Calculations on CoSb3 (Im-3) with GGA-PBE yield a bulk modulus of 85 GPa. As measured, it has a bulk modulus of 82 GPa (skutterudite, 298 K, 95% dense). Calculations on LaFe4Sb12 (Im-3, cubic) with vdW-DF3-opt2 yield a bulk modulus of 91 GPa. Measurements on it find a bulk modulus of 89 GPa (skutterudite, 298 K, 99% dense). Calculations on InVO4-III with PBE+D3, Reuss's bound, as under hydrostatic pressure yield a bulk modulus of 73 GPa. In experiments on it, the bulk modulus is 69 GPa (powder, synchrotron X-ray diffraction in a diamond-anvil cell). With MS2, Reuss's bound, as under hydrostatic pressure, we obtain for Cs2W3O9(TeO3) (P6_3, hexagonal) a bulk modulus of 40 GPa. Calculations on B2 CoAl (Pm-3m) with r2SCAN meta-GGA yield a bulk modulus of 177 GPa. As measured, CoAl (Pm-3m) has a bulk modulus of 162 GPa (CsCl type). With vdW-DF-cx, we obtain for naquite (FeSi) a bulk modulus of 231 GPa. Measurements on FeSi (P213) find a bulk modulus of 172 GPa (B20, powder, X-ray diffraction in multianvil apparatus). Calculations on hcp Gd (P6_3/mmc, hexagonal) with revPBE+D3 yield a bulk modulus of 37 GPa. In the lab, it shows a bulk modulus of 37.9 GPa (α, close-packed hexagonal, 300 K). With r2SCAN+D3, we obtain for ZrSiS (P4/nmm, tetragonal) a bulk modulus of 139 GPa. Experimentally, ZrSiS (P4/nmm) has a bulk modulus of 141 GPa (tetragonal PbFCl-type, high-pressure synchrotron XRD). With r2SCAN+U, Reuss's bound at 300 K, we obtain for Ni3V2O8 (Cmce, orthorhombic) a bulk modulus of 137 GPa. In the lab, it shows a bulk modulus of 143 GPa (powder, high-pressure X-ray diffraction to 7.6 GPa). With PBE+D3, we obtain for B1 HfN a bulk modulus of 278 GPa. Experimentally, HfN (Fm-3m) has a bulk modulus of 260 GPa. Calculations on Bi4Si3O12 (I-43d, cubic) with vdW-DF-cx yield a bulk modulus of 68 GPa. Calculations on KTaO3 (Pm-3m) with vdW-DF-cx yield a bulk modulus of 201 GPa. In the lab, it shows a bulk modulus of 230 GPa. With optB88-vdW, Reuss's bound, as under hydrostatic pressure, we obtain for NbSe3 (P21/m) a bulk modulus of 39 GPa. With r2SCAN+D3, Reuss's bound, as under hydrostatic pressure, we obtain for calcite-type MgCO3 a bulk modulus of 116 GPa. Experimentally, it has a bulk modulus of 114 GPa (magnesite, single crystal, 298 K, adiabatic). Calculations on Cu3SbSe4 (I-42m, tetragonal) with BLYP yield a bulk modulus of 48 GPa. Calculations on skutterudite LaRu4P12 with SCAN yield a bulk modulus of 177 GPa. In the lab, LaRu4P12 (Im-3) shows a bulk modulus of 172 GPa (filled skutterudite). With revPBE+D3, we obtain for chalcopyrite CuInTe2 a bulk modulus of 51 GPa. When CuInTe2 (I-42d) is measured, the bulk modulus is 36 GPa. With RPBE, we obtain for FeCr2O4 (Fd-3m) a bulk modulus of 163 GPa. Experiment gives it a bulk modulus of 184.8 GPa (normal spinel, literature compression study). With r2SCANh, we obtain for antifluorite Na2S a bulk modulus of 31 GPa. Experimentally, Na2S (Fm-3m) has a bulk modulus of 49.4 GPa (antifluorite, isothermal, literature value used as model input). Calculations on Be3Mn4Si3O12S (P-43n) with HSEsol yield a bulk modulus of 127 GPa. Measurements on it find a bulk modulus of 111 GPa (helvite, single crystal, single-crystal compression). With vdW-DF2, Reuss's bound, as under hydrostatic pressure, we obtain for YbAgGe (P-62m, hexagonal) a bulk modulus of 43 GPa. Calculations on CsCl-type LaAg (Pm-3m) with revPBE+D3 yield a bulk modulus of 56 GPa. Experiment gives LaAg (Pm-3m) a bulk modulus of 48.9 GPa (270 K, from measured elastic constants). With vdW-DF3-opt2, Reuss's bound, as under hydrostatic pressure, we obtain for Cs2HgCl4 (Pnma, orthorhombic) a bulk modulus of 12 GPa. With LAK, we obtain for Ca3Cr2Si3O12 garnet a bulk modulus of 163 GPa. In experiments on it, the bulk modulus is 162 GPa (300 K, Brillouin scattering). With PBE, Reuss's bound, as under hydrostatic pressure, we obtain for CuSe3Br (Pmna) a bulk modulus of 13 GPa. Calculations on alpha-Zr with optB88-vdW yield a bulk modulus of 97 GPa. In the lab, Zr (P63/mmc) shows a bulk modulus of 89.24 GPa (298 K). With GGA-PBE, we obtain for Mg7Si4O14(OH)2 (C2) a bulk modulus of 129 GPa. Experimentally, Mg1.75SiH0.5O4 (alloy, wadsleyite, Imma) has a bulk modulus of 153 GPa (single crystal, hydrous; K0' fixed at 4, single-crystal X-ray diffraction). Calculations on rock-salt KCl with HSE06+D3 yield a bulk modulus of 21 GPa. Measurements on it find a bulk modulus of 17 GPa (300 K, isothermal). Calculations on Rb2CuCl4 (Cmce, orthorhombic) with vdW-DF3-opt2 yield a bulk modulus of 18 GPa. Calculations on rock-salt BaO (Fm-3m, cubic) with r2SCAN+D3 yield a bulk modulus of 78 GPa. Experiment gives BaO (Fm-3m) a bulk modulus of 74.06 GPa (298 K, isothermal). Calculations on srebrodolskite (Ca2Fe2O5) with PBE+D3 yield a bulk modulus of 125 GPa. Calculations on hcp Os with B3LYP yield a bulk modulus of 401 GPa. When it is measured, the bulk modulus is 373 GPa (polycrystal, 298 K).